Calculated properties

Within vdW-DF, alpha-nitrogen (N) is found to have an energy relative to the P63/mmc phase of -7.97 meV atom⁻¹.
fct FePt was studied in r2SCAN, where its mean atomic volume equals 13.9 A^3/atom. When it is measured, the volume is 13.80 Å³/atom (diffraction).
Cl6InSc (C2, #5) was studied in LDA, where its mean atomic volume equals 24.2 A^3/atom.
C14H12N2S4 (P-1, #2) was studied in r2SCAN+D3(BJ), where its mean atomic volume equals 10.9 A^3/atom.
Within HSE06, NiPdSi (P4/nmm, #129) (remark: doubtful: it includes the strain energy of another functional's geometry) is found to have an E_form of -0.77 eV atom⁻¹.
Within PBEsol, AgCd (Pm-3m, #221) (+0.75% biaxial strain in the (001) plane) (remark: without LO-TO splitting) is found to have a maximum zone-center phonon frequency (no LO-TO splitting) of 138 cm^-1.
HfTe8VZr2 (P2/m, #10) was studied in TM (remark: doubtful: it includes the strain energy of another functional's geometry), where its E_form equals -0.76 eV atom⁻¹.
C4H8N10O8 (P-1, #2) was studied in HSE06+D3(BJ), where its calculated direct gap Eg,dir equals 3.908 eV.